Calculated properties

KNa$_2$Bi [#225] by r²SCAN+rVV10 => crystal density 4.10 g/cm³, E$_{coh}$ 1.96 eV atom⁻¹
ordered Mg$_{0.5}$Zn$_{0.5}$O [#156] by DD-RSH-CAM with spin-orbit coupling => theoretical bandgap 5.4 eV; vs measured: Mg0.5Zn0.5O (alloy): band gap 4.5 eV (film)
wurtzite aluminum nitride by r2SCAN => p-type doping limit above the VBM 0.20 eV, n-type Fermi-level limit below E$_C$ -0.24 eV
EuH2 [Pnma] by r2SCAN => highest magnetic moment on any atom 6.60 μ_B, saturation magnetic polarisation J$_s$ 2.04 T, energetic preference for ferromagnetism over the lowest-lying alternative ordering 14 meV per magnetic atom
ordered In$_{0.75}$Ga$_{0.25}$P [#215], thickness: 1500, lifetime: 10 by a simulation of the tandem cell => FF of the top cell 86 %
KNbO3 [P4mm] by r2SCAN => average volume per atom 13 Å^3/atom; vs measured: volume 12.98 Å³/atom (diffraction)
tetrafluorosilane [#217] by CCSD(T) => CCSD(T) lattice energy 28.3 kJ mol⁻¹
ordered Ga$_{0.5}$Al$_{0.5}$N [#156] by r2SCAN => net spin moment 0.0 μ_B/atom
cubic perovskite SrNbO$_3$ [#221], wavelength: 1064 by PBEsol bands without spin => free-carrier plasma energy ħω_p from band-structure calculations 4.81 eV, band-structure screened plasma energy 2.15 eV, real part of the dielectric function at 1064 nm from the band structure -12.9, band-structure ε$_2$ at 1064 nm 1.6
cubic perovskite NaMoO$_3$ by r2SCAN => minimum plasma energy ħω_p over all directions 5.21 eV, intraband plasma frequency maximised over crystal directions 5.21 eV, square root of the Fermi-surface average of v_F² 7.60 10⁵ m/s, resistivity × mean free path (ρλ) 13.7 10⁻¹⁶ Ω m², ρλ along the best axis 13.7 10⁻¹⁶ Ω m², worst-axis ρλ product 13.7 10⁻¹⁶ Ω m²
face-centered cubic metallic lead by LDA => electron-electron repulsion parameter μ 0.21, renormalized Coulomb parameter μ* at a phonon frequency of 25 meV 0.09, spin-fluctuation repulsion μ$_s$ 0.05
zinc-blende InAs [F-43m] by r²SCAN+rVV10 => net spin moment 0.0 μ_B/atom